Calculations on cubic ZrPdPtTl (F-43m, #216) with DFT (r2SCAN) yield a volume of 18.4 Å³ per atom.
Measurements on AgInSe2 (I-42d) find a volume of 27.00 Å³/atom (diffraction). With DFT-PBEsol, we obtain for orthorhombic silver indium diselenide (Pmn21, #31) a volume of 27.6 Å³ per atom.